Compound  Symmetry  System  Method  Average volume per atom [Å^3/atom]  measured
ScAuGe  F-43m  uniaxial strain ε = +1.6% along [111]  DFT (LDA)  19.4  unstrained ScAuGe (P63mc): volume 18.34 Å³/atom (diffraction)
CaF2-type nickel disilicide  -  -  DFT (LDA)  12.8  volume 13.17 Å³/atom (diffraction)
K₃H₂F  P-3m1  -  SevenNet-0 (machine-learned potential)  21.8  -
Rb₃TaSe₂Po₂  Fmm2  -  WC  39.6  -
zirconium germanate  Cmmm  -  DFT-PBEsol  11.1  ZrGeO4 (I41/a): volume 10.41 Å³/atom (diffraction)
AsOF  P-1  P = 8 GPa  r2SCAN+D3(BJ)  12.1  -
beta-gallium oxide  -  uniaxial strain ε = -2.4% along [100]  GFN1-xTB (tight binding)  11.1  unstrained Ga2O3 (C2/m): volume 10.44 Å³/atom (273 K, diffraction)
Mg₃PtGa₃Ge₂  P-62m  -  PET-OMAD-S (machine-learned potential)  17.6  -